Computed values

## ordered W0.5Mo0.5 in Cmmm, No. 65, -1% isotropic strain within the (001) plane
PBE results
remark: doubtful: the k-mesh, or the interpolation on it, may be too coarse
electronic density of states near the Fermi level (within about 0.2 eV): 0.573 states/eV per atom

## Ba3FeHg10 in Pmm2
PBE results
volume: 29 Å^3/atom

## ordered WSe1.25Te0.75 in Cm, No. 8, +2.4% isotropic strain within the (100) plane
PBE+D3(BJ) results
volume: 22 Å^3/atom

## AgCu2Al intermetallic in R3m, No. 160, at 3 GPa
r²SCAN results
volume: 13 Å^3/atom

## BiCuSeO in P4/nmm, No. 129, -2% isotropic strain within the (110) plane
PBEsol results
volume: 17 Å^3/atom

## indium gallium sulfide (InGaS3), freestanding sheet
HSE03 results
remark: doubtful
electron affinity: 5.8 eV

## Ge5C in P3m1, No. 156
PBEsol results
remark: doubtful
electronic density of states near the Fermi level (within about 0.2 eV): 0.079 states/eV per atom

## manganese selenide (MnSe) in R-3m, No. 166, fixed MnS cell
PBE0 results
maximum site-projected spin moment: 4.287 μB

## W2VS3Se3, sheet
PBE results
magnetic moment per atom: 0.1 μB per atom

## cadmium copper oxide (CdCu4O5) in Cm, No. 8
PBE results
remark: doubtful: it includes the strain energy of another functional's geometry
ΔEf: -0.5 eV per atom

## Si2CGe in P3m1, No. 156
PBEsol results
electronic density of states near the Fermi level (within about 0.4 eV): 0.214 states/eV per atom

## Al4SbPAs2 in Pm, -1% biaxial strain in the (001) plane
GFN1-xTB (tight binding) results
volume: 22 Å^3/atom

## PdSeO3, freestanding sheet, both in-plane lattice constants changed by +3%
HSE06 results
calculated energy gap: 3.1 eV

## AlB3As4 in Amm2, No. 38
rVV10 results
volume: 21 Å^3/atom

## ordered GaP0.5Sb0.5 in P3m1, No. 156, -2% isotropic strain within the (0001) plane
PBE+D3 results
electronic density of states near the Fermi level (within about 0.2 eV): 0.061 states/eV per atom

## barium strontium titanium oxide (BaSrTi2O6) in P4/mmm, No. 123
PBE results
electron band mass: 0.55 mₑ

## potassium tin tungsten oxide (K2SnWO6) in P4/mmm, No. 123
PET-OMat-S (machine-learned potential) results
lowest Γ-point phonon frequency excluding acoustic modes (imaginary reported as negative): -43.22 cm^-1

## ordered Sc0.5Al0.5N in P4/mmm, No. 123
PW91 results
lowest Γ-point phonon frequency excluding acoustic modes (imaginary reported as negative): 161.9 cm^-1

## palladium silicide (PdSi) in P213, No. 198
PBEsol results
volume: 14 Å^3/atom
experimental value: PdSi (Pnma): volume = 14.65 Å³/atom (diffraction)

## PtCu5Al6 intermetallic in Pmmm, No. 47
PBEsol results
electronic density of states near the Fermi level (within about 0.4 eV): 0.232 states/eV per atom

## tantalum vanadium selenide (TaVSe5) in Pm, No. 6
PBE results
magnetic moment per atom: 0.1 μB per atom

## HfO2 in P42/nmc, +2% biaxial strain in the (110) plane
PBEsol results
lattice strain perpendicular to the (110) planes: -0.812 %

## wurtzite AlN in P63mc, -0.8% biaxial strain in the (10-10) plane
PBEsol results
remark: without LO-TO splitting
maximum zone-center phonon frequency (no LO-TO splitting): 725 cm^-1
experimental value: AlN (F-43m): highest zone-centre phonon = 646 cm⁻¹ (film, infrared spectroscopic ellipsometry)

## ScAl3C3 in P63/mmc, +1% uniaxial strain along [0001], other dimensions held
PBEsol results
avg. NN distance rNN: 2.067 Å
shortest C nearest-neighbour distance: 1.931 Å
first-shell C bond distance (max.): 2.061 Å

## In3GaPAs3 in R3m, No. 160
PET-OMAD-S+D3(BJ) (machine-learned potential) results
volume: 25 Å^3/atom

## lanthanum lutetium aluminum oxide (LaLuAl2O6) in R3, No. 146, -0.5% isotropic strain within the (0001) plane
PBE results
total energy per atom referenced to zero strain: 0.860 meV/atom
mean in-plane normal stress in the tension-positive convention: -2.245 GPa

## Ru2B3C in Pmn21, No. 31
PW91 results
electronic density of states near the Fermi level (within about 0.4 eV): 0.467 states/eV per atom

## AlGaO3 in R3c, +3.6% biaxial strain in the (0001) plane, other dimensions held
LDA results
electron band mass: 0.31 mₑ

## lead titanium manganese oxide (Pb2TiMnO6) in P4/mmm, No. 123
SevenNet-l3i5 (machine-learned potential) results
lowest Γ-point phonon frequency excluding acoustic modes (imaginary reported as negative): -107.5 cm^-1

## ordered Ga1.5Al0.5O3 in Cm, No. 8, +1.6% isotropic strain within the (001) plane
PBEsol results
first-shell Ga bond distance (max.): 2.111 Å
lattice strain perpendicular to the (001) planes: -0.914 %

## Hf2V2Si3Ge in Pm, No. 6
r²SCAN results
volume: 15 Å^3/atom

## 2H-WSe2 in P63/mmc, -2% biaxial strain in the (0001) plane
GLLB-SC results
remark: doubtful
hole eff. mass (directional harmonic avg.): 0.552 mₑ
experimental value: WSe2 (monolayer, P63/mmc): hole mass = 0.45 m_e (monolayer, temperature dependence of Shubnikov-de Haas oscillation amplitude)